First-principles data

Within PBEsol, InAlPAs (P3m1) (+4.5% shear strain between [1-100] and [0001]) (remark: doubtful) is found to have a static dielectric constant κ of 12.8. Within PBEsol, FrCdCl3 (Pm-3m) (+1.5% shear strain between [110] and [001]) is found to have a static dielectric constant κ of 11.4. Within PBEsol, PbS (P21/m) (at 3 GPa) (remark: doubtful) is found to have a static dielectric constant κ of 33.0. Experimentally, PbS (Fm-3m) at ambient pressure has a static permittivity of 175 (Lyddane-Sachs-Teller relation with measured phonon frequencies). Within PBEsol, KHClI (Pm) (at 2 GPa) is found to have a static dielectric constant κ of 10.4. TaO2F (Imma) was studied in PBEsol, where its static dielectric constant κ equals 54.3. Experimentally, TaO2F (alloy, Pm-3m) has a static permittivity of 60 (film, impedance analyser). Within PBEsol, Rb2SiP2 (Ibam) is found to have a static dielectric constant κ of 9.8. Ga2BP3 (Cmc21) (-0.75% uniaxial strain along [010]) was studied in r2SCAN, where its static dielectric constant κ equals 11.0. Y2SiMoO8 (I-4) (+2.4% biaxial strain in the (001) plane) was studied in r2SCAN, where its static dielectric constant κ equals 16.0. Within r2SCAN, LiLuC2O6 (R-3) (+2.4% uniaxial strain along [0001]) is found to have a static dielectric constant κ of 11.4. NaO2Cl (C2/c) (+1% uniaxial strain along [001], other dimensions held) was studied in PBEsol, where its static dielectric constant κ equals 4.9. K2NaInI4 (P2/m) (-0.75% uniaxial strain along [010]) was studied in PBEsol, where its static dielectric constant κ equals 8.8. CaC2N2Se2 (C2/c) was studied in r2SCAN, where its static dielectric constant κ equals 8.0. Within PBEsol, KNa2ZnH5 (Immm) (-1.5% biaxial strain in the (001) plane) is found to have a static dielectric constant κ of 14.0. Al4TeS5 (P1) was studied in PBEsol, where its static dielectric constant κ equals 8.9. Within PBEsol, SnHf2SiO8 (C2/m) (remark: doubtful: two programs disagree under PBEsol) is found to have a static dielectric constant κ of 24.3. CaSnS3 (Pnma) was studied in r2SCAN (remark: doubtful), where its static dielectric constant κ equals 28.8. AlGaSe5 (I-4) (at 2 GPa) was studied in PBEsol+D3(BJ), where its static dielectric constant κ equals 21.7. Within PBEsol, NaLaHf2O6 (R3) is found to have a static dielectric constant κ of 35.5. ZnInGaSe3Te (P1) was studied in r2SCAN, where its static dielectric constant κ equals 10.4. BeZnCdTe3 (Cc) was studied in r2SCAN, where its static dielectric constant κ equals 10.2. Within PBEsol, Be3CdSe2Te2 (Fmm2) is found to have a static dielectric constant κ of 9.7. Within PBEsol, K2LaYO4 (P2/m) (+2.25% shear strain between [010] and [001]) is found to have a static dielectric constant κ of 17.2. Rb2AuCuS2 (C2/m) was studied in PBEsol, where its static dielectric constant κ equals 9.3. Ba5Ta4O15 (P-3m1) (+1% biaxial strain in the (0001) plane) was studied in r2SCAN, where its static dielectric constant κ equals 48.0. In the lab, unstrained Ba5Ta4O15 (P-3m1) shows a static permittivity of 30 (ceramic, microwave frequency). CdZnGeSe4 (I-4) (+2.4% uniaxial strain along [100], other dimensions held) was studied in PBEsol (remark: doubtful), where its static dielectric constant κ equals 12.0. Within r²SCAN+D3(BJ), RbBa2TaO5 (Immm) (-1.6% biaxial strain in the (010) plane) is found to have a static dielectric constant κ of 21.4. Within PBEsol, Si2TeS3 (C2) is found to have a static dielectric constant κ of 8.8. LaY2LuO6 (P3m1) was studied in r2SCAN, where its static dielectric constant κ equals 21.2. Ca4PNBr2 (P2/m) was studied in PBEsol (remark: doubtful), where its static dielectric constant κ equals 18.3. ZnCdSn2O6 (R3) was studied in PBEsol (remark: doubtful), where its static dielectric constant κ equals 15.9. Within PBEsol, MgWO4 (I41/a) is found to have a static dielectric constant κ of 21.7. In experiments on MgWO4 (P2/c), the static permittivity is 18 (298 K, eps11 component, 5-500 kHz). Within r2SCAN, SrH4O2Cl2 (C2/m) is found to have a static dielectric constant κ of 4.7.